Computed values

orthorhombic IrCuAl in Imma, no. 74, keeping the CoCuAl lattice | HISS | D(E) averaged from about 0.2 eV below to about 0.2 eV above EF: 0.391 states/eV per atom
monoclinic Na₂VS₂F in C2/m, no. 12 | TM | magnetic moment per atom: 0.0 Bohr magnetons per atom
tetragonal BaAgAl₆ in P4/mmm, no. 123 | DFT-HSE06 | calculated bandgap: 0.0 eV
cubic VTe₂ in Pa-3, no. 205 | HISS | highest spin magnetic moment among all atomic sites: 2.786 μB
orthorhombic UAs₂ in Pnma, no. 62 | DFT-PBEsol | cell length a: 7.011 Å | length of lattice vector b: 3.821 Å | cell length c: 9.247 Å | mass per unit volume: 10.40 g/cc | mean distance to the closest neighbouring atom: 2.764 Å
monoclinic TaW₃C₂N₂ in Cm, no. 8, ε_[001] = +0.8%, uniaxial | DFT-r2SCAN | volume per atom: 11 Å3/atom
tetragonal Na₄UO₅ in I4/m, no. 87, under uniaxial strain of +2.25% in the [001] direction, other dimensions fixed | DFT-PBEsol | calculated bandgap: 2.2 eV
MgSc5Ni3Au3 in Imm2 | PET-OMat-S (machine-learned potential) (remark: without LO-TO splitting) | highest optical phonon frequency at Γ: 255 1/cm
tetragonal CaAg₆Ge₂ in P4/mmm, no. 123 | MACE-MPA-0 (machine-learned potential) | B0: 68 GPa
MoPt3Co2 in P-6m2 | DFT (LDA) (remark: doubtful: it includes the strain energy of another functional's geometry) | formation enthalpy: 0.0 eV per atom
cubic TiCr₂ in Fd-3m, no. 227, at 8 GPa | DFT-r2SCAN | volume per atom: 13 Å3/atom [lab value: TiCr2 (P63/mmc) at ambient pressure: volume = 14.05 Å³/atom (diffraction)]
orthorhombic Mg₂CdSnSe₄ in Pmm2, no. 25 | DFT-PBEsol | mass per unit volume: 5.504 g/cc | mean distance to the closest neighbouring atom: 2.759 Å | cell length a: 3.969 Å | length of lattice vector b: 5.665 Å | cell length c: 7.994 Å | mean bond length between the Cd site and its 6 nearest neighbours: 2.857 Å
CaRh2S6 in P-31m | PET-OMAD-S (machine-learned potential) | lowest q = 0 optical phonon frequency ν_opt (minus sign if imaginary): -80.24 1/cm
cubic NpS in Fm-3m, no. 225, biaxially strained by +1.6% in the (001) plane | DFT-PBEsol (remark: doubtful) | energy difference ΔE with respect to the unstrained lattice: 8.901 meV atom⁻¹
rhombohedral Al₂Mo₅ in R-3m, no. 166 | MS2 | D(E) averaged from about 0.2 eV below to about 0.2 eV above EF: 0.852 states/eV per atom
MgCd3Se3Te in Amm2 | DFT-PBEsol | calculated bandgap: 0.6 eV